Simulation summary

KInS (space group P2₁/m), +1% biaxial strain in the (001) plane by DFT (PBEsol) => volume 29.2 Å³ per atom
CsLaCdTe₃ (space group Cmcm) by DD-r2SCANH => calculated band gap 3.04 eV
NaAl₂S₃I (space group Cm), -2.25% biaxial strain in the (001) plane by r2SCAN meta-GGA (remark: without LO-TO splitting) => highest zone-center phonon 498 cm⁻¹
Pd₂AgZn (space group Fm3̄m) by rVV10 => volume 15.8 Å³ per atom
CsRbInGaO₄ (space group I4̄) by r2SCAN+D4 => hole mass (harmonic mean over directions) 2.239 m_e, highest zone-centre vibration of the computed cell 743.3 cm⁻¹, energy of mixing from CsRbGa2O4 and CsRbIn2O4 in the I-4 structure 6.543 meV/atom
ScIn2AuO6 (space group P-1) by DD-RSH-CAM => calculated band gap 4.27 eV
HfZrTi₂Ni₄Ge₄ (space group Pm), +3.38% shear strain between [010] and [001] by DFT (PBEsol) => energy relative to the unstrained cell 4.919 meV/atom, shear stress 3.008 GPa
L12 NiPt₃ (space group Pm3̄m) by r2SCAN-L => density of states within about 0.2 eV of the Fermi level 1.568 states/eV per atom, mean Fermi velocity 2.881 10⁵ m/s, largest spin moment on one atom 0.853 μB
Na₂CsNbO₄ (space group I4̄2m), -2% biaxial strain in the (001) plane by r2SCAN meta-GGA => energy relative to the unstrained cell 4.253 meV/atom, mean in-plane stress, positive in tension -1.911 GPa
ordered Si₀.₅Ge₀.₃₇₅Sn₀.₁₂₅ (space group P3m1) by vdW-DF2 => density of states within about 0.2 eV of the Fermi level 0.048 states/eV per atom
Ti₂PtPdGa₂ (space group P6̄m2), at 12 GPa by r2SCAN meta-GGA (remark: without LO-TO splitting) => highest zone-center phonon 332 cm⁻¹
Ca₂N₂F (space group C2/c), +2% biaxial strain in the (001) plane, other dimensions held by r2SCAN meta-GGA => lowest optical phonon at the zone centre (negative if imaginary) 142.3 cm⁻¹
Ba3Pt2AuAs3 (space group R32) by DFT (PBEsol) (remark: doubtful) => energy of mixing from BaAuAs and BaPtAs in the P-6m2 structure -6.554 meV/atom
A15 Ta₃Au (space group Pm3̄n), -0.5% biaxial strain in the (001) plane by r2SCAN meta-GGA => volume 17.6 Å³ per atom; vs experiment: unstrained Ta3Au (Pm-3n): volume = 17.78 Å³/atom (diffraction)
CaGa2P2O7 (space group R32) by r2SCAN meta-GGA => volume 14.7 Å³ per atom
Mg₄Cd₂TeSe₅ (space group P1) by r2SCAN meta-GGA => static dielectric constant 7.8